First-principles data

HSE06 predicts that CaGeTe₂ [No. 123] has a computed direct band gap of 1.074 eV.

PBEsol predicts that ordered In₀.₈Ga₀.₂As [No. 82] (remark: without LO-TO splitting) has a top zone-centre optical mode of 240 cm^-1. Experiment gives In0.8Ga0.2As (alloy, F-43m) a highest zone-centre phonon of 250 cm⁻¹ (far-infrared reflectivity).

HSE06+BSE gives nitrogen [No. 194] (at 0.5 GPa) a lowest direct exciton binding energy of 5.782 eV, a spectral position of the lowest-energy bright exciton of 7.380 eV and a n_BSE(589 nm) of 1.415. In experiments on N2 (solid) at ambient pressure, the refractive index is 1.22 (4 K).

LDA (VWN) predicts that Au₅Mn [No. 189] (at 3 GPa) has a density of states within about 0.2 eV of the Fermi energy of 0.452 states/eV per atom, a degree of spin polarisation around EF of -31.88 % and a max. atomic spin moment ms of 3.993 μB.

r²SCAN gives platinum a density of states within about 0.4 eV of the Fermi energy of 1.502 states/eV per atom.

PET-OMat-S (machine-learned potential) gives ordered Sn₀.₅Ge₀.₁₂₅Si₀.₃₇₅ [No. 25] a Voigt–Reuss–Hill shear modulus of 31.27 GPa, a Young's modulus E in the Hill approximation of 77.64 GPa, a polycrystalline Poisson's ratio ν (Hill average) of 0.241, an empirical Vickers hardness estimate of 4.722 GPa, a polycrystalline P-wave velocity of 4.452 km s⁻¹ and a transverse sound velocity vt of the polycrystalline aggregate of 2.600 km s⁻¹.

HSE12 predicts that GaAlBNAs2 [Cm] has a mean atomic volume of 15.7 Å³ per atom.

PET-OMat-S+D3(BJ) (machine-learned potential) predicts that ordered In₀.₇₅Al₀.₂₅P₀.₇₅Sb₀.₂₅ [No. 25] (+1% biaxial strain in the (100) plane) has a minimum optical phonon frequency ω_min at the Γ point (imaginary modes negative) of 58.33 cm^-1.

PBEsol predicts that BiRb₂SbO₄ [No. 5] (-1.5% uniaxial strain along [100]) (remark: without LO-TO splitting) has a top zone-centre optical mode of 586 cm^-1.

LDA+U+SOC gives CuCeSi [No. 194] a total magnetic moment per atom of 0.22 μB/atom. Experiment gives it a saturation moment per atom of 0.4 μB (powder, 4.2 K, magnetization to 35 T extrapolated to zero field).

PBEsol gives CaSrNBr [No. 166] (remark: without LO-TO splitting) a top zone-centre optical mode of 464 cm^-1.

vdW-DF2 predicts that Ca3Al2O6 [I4/mmm] has a mean atomic volume of 12.2 Å³ per atom. Measurements on Ca3Al2O6 (Pm-3m) find a volume of 13.43 Å³/atom (diffraction).

r²SCAN predicts that Al₂TeSe₄ [No. 87] has a formation energy of -0.73 eV atom⁻¹.

evGW@r2SCAN predicts that TlLiSSe [No. 24] has a computed band-gap energy of 2.32 eV.

r²SCAN predicts that InKSe [No. 63] (on the lattice of KAuSe) has a minimum optical phonon frequency ω_min at the Γ point (imaginary modes negative) of -77.45 cm^-1.

PBEsol predicts that AgPd₂V [No. 69] has a mass per unit volume of 10.54 g cm⁻³, a mean nearest-neighbour (NN) spacing of 2.736 Å, a unit-cell parameter a of 5.530 Å, a length of lattice vector b of 5.534 Å, a unit cell dimension c of 7.654 Å and a mean Ag-site bond distance (CN = 12) of 2.746 Å.